DFT results

Formula	Symmetry	Case	measured	Functional	Result
monoclinic Mn2GeSi	P2_1	-	MnSi0.5Ge0.5 (alloy, B20 cubic chiral, P213): saturation moment per atom 0.5 μB (high-field magnetization)	r²SCAN	maximum local magnetic moment 2.38 μB; magnetization 0.98 T; magnitude of the spin polarisation P at the Fermi energy 32 %; energy change from FM to the most stable non-FM ordering 28 meV per magnetic atom
ZnBe2O3	Imm2	-	-	HSE	calculated min. direct gap 5.18 eV; D_calc 4.43 g/cm³; decomposition energy ΔEd (compound minus competing phases) 69 meV per atom
tetragonal Li4ON2	P4/mmm	-	-	r²SCAN	enthalpy of formation -0.97 eV per atom
CaF2-type PtGa2	-	-	-	phonons alone in r2SCAN, at 300 K	electron mean free path λ at room temperature (r2SCAN) 8.0 nm
orthorhombic cadmium telluride CdTe2	Pbca	temperature: 300	-	Boltzmann equation in PET-OMAD, on a structure that the potential relaxed and DFT didn't	Tr(κL)/3 at room temperature (BTE, ML interatomic potential) 0.46 W/mK; maximum directional lattice thermal conductivity κ_lat at room temperature (BTE with MLIP force constants) 0.47 W/mK; lattice thermal conductivity along the least conductive direction at room temperature (BTE, machine-learned potential) 0.43 W/mK; MLIP-based Boltzmann-transport lattice thermal conductivity anisotropy (highest/lowest direction) at room temperature 1.10; mean phonon thermal conductivity κph at room temperature for isotopically pure material (Boltzmann transport, machine-learned force field) 0.46 W/mK; MLIP-predicted mean relative line width of the phonon modes at room temperature from the Peierls-Boltzmann equation 7.86 %
Ga2Te5	I4/m	-	-	r2SCAN+rVV10	bulk modulus 24 GPa
SrSeF	C2/m	-	-	r2SCAN+U	bulk modulus 46 GPa
tetragonal CaBe2Zn9 intermetallic	I4_1/amd	-	-	r²SCAN	calculated band gap 0.00 eV